Q: What does GGA-PBEsol give for monoclinic Mn₃CoFe₂ (P2/m, #10) (-1.5% (010) biaxial strain)?
A: The magnetization M is 0.00 μB/atom.

Task: estimate the DFT-LDA result for tetragonal Ga₃Au₄MgCa₂ (P-4m2, #115).
Answer: density of states N(E) averaged over approximately EF ± 0.2 eV 0.445 states/eV per atom

Q: What does HSEsol give for trigonal Sn₂ZrS₆ (P-31c, #163)?
A: The calculated minimum vertical band gap is 1.608 eV.

Q: What does TM give for full-Heusler Co₂MnSi (+2.4% (001) biaxial strain)?
A: The magnetization M is 1.25 μB/atom.
In the lab, unstrained Co2MnSi (Fm-3m) shows a saturation moment per atom of 1.235 μB (polycrystal, 4.2 K, magnetisation at 70 kOe).

Task: estimate the LAK result for trigonal HgMg₅S₄Se₂ (P3m1, #156).
Answer: conduction-band effective mass 0.29 m0

Q: What does r2SCAN meta-GGA give for tetragonal Mo₃Ti₅ (P4/mmm, #123) (under uniaxial strain of -2.25% in the [001] direction)?
A: The cell volume per atom is 16.2 Å³/atom.

Q: What does r2SCAN meta-GGA give for Hf4Pt4Zn3Cd (P-1) (-1.2% biaxial strain in the (010) plane)?
A: The cell volume per atom is 17.2 Å³/atom.

Task: estimate the rev-vdW-DF2 result for TiOCl (Pmmn) (-2.25% uniaxial strain along [010]).
Answer: cell volume per atom 16.0 Å³/atom
Experimentally, unstrained TiOCl (Pmmn) has a volume of 17.06 Å³/atom (diffraction).

Task: estimate the HSE06 hybrid DFT result for double perovskite NbInBa₂O₆.
Answer: cell volume per atom 14.2 Å³/atom

Task: estimate the mBEEF result for monoclinic SrGe₂I₆ (C2/m, #12) (-2% (001) biaxial strain).
Answer: conduction-band effective mass 0.50 m0

Q: What does r2SCAN meta-GGA give for rhombohedral Ga₂B₂N₃P (R3m, #160)?
A: The conduction-band effective mass is 0.27 m0.

Q: What does rev-vdW-DF2 give for tetragonal MgGe₅O₆ (P4mm, #99) (3 GPa)?
A: The conduction-band effective mass is 0.41 m0.

Q: What does DFT-LDA give for trigonal CrTa₂Ba₃O₉ (P-3m1, #164) (under uniaxial strain of +2% in the [0001] direction)?
A: The magnetization M is 0.13 μB/atom.

Task: estimate the GGA-PBEsol result for orthorhombic CuNa₂Br₄ (Cmmm, #65).
Answer: magnetization M 0.14 μB/atom

Task: estimate the DFT-LDA result for rhombohedral Al₂Zn₃S₅Se (R3, #146) (remark: doubtful: it includes the strain energy of another functional's geometry).
Answer: E_f -0.96 eV per atom

Q: What does r2SCAN+D3(BJ) give for monoclinic SnNbS₄ (C2/m, #12)?
A: The density of states N(E) averaged over approximately EF ± 0.2 eV is 0.423 states/eV per atom.

Q: What does r2SCAN meta-GGA give for monoclinic HgLi₂GeS₃Se (Cc, #9) (remark: doubtful)?
A: The orientationally averaged effective hole mass (harmonic average) is 0.519 m0.

Task: estimate the DFT-LDA result for AuCu3-type YTl3 (Pm-3m) (remark: doubtful).
Answer: density of states N(E) averaged over approximately EF ± 0.2 eV 0.473 states/eV per atom

Task: estimate the PET-OMat-S (machine-learned potential) result for trigonal CdGe₃C₂ (P3m1, #156).
Answer: Voigt–Reuss–Hill shear modulus 37.35 GPa, E_VRH 95.91 GPa, C11 104.2 GPa, C12 44.06 GPa, C13 46.97 GPa and C33 213.5 GPa

Q: What does HSE06+D3 give for monoclinic BiS₂ (C2/m, #12)?
A: The calculated electronic band gap is 1.91 eV.
In experiments on BiS2 (monoclinic high-pressure phase, C2/m), the band gap is 1.1 eV (powder, UV-Vis-NIR spectroscopy).

Task: estimate the GGA-PBEsol result for Hg2Ge2PAs3 (Pc).
Answer: calculated electronic band gap 0.00 eV

Task: estimate the HSE06 hybrid DFT result for hcp Cr.
Answer: calculated electronic band gap 0.00 eV
In the lab, Cr (bcc, Im-3m) shows a band gap of 0 eV (a metal, no gap).

Q: What does GW (G₀W₀@HSE06) give for orthorhombic Ga₂Ca₂O₅ (Ima2, #46)?
A: The calculated minimum vertical band gap is 4.835 eV.

Q: What does HSE12s give for monoclinic AgNiCo₂ (P2₁/m, #11) (remark: doubtful: the run may have ended in a false, metastable or unconverged electronic or spin state)?
A: The density of states N(E) averaged over approximately EF ± 0.2 eV is 0.241 states/eV per atom, the spin polarization near the Fermi level is -5.98 % and the highest spin magnetic moment among all atomic sites is 2.344 μ_B.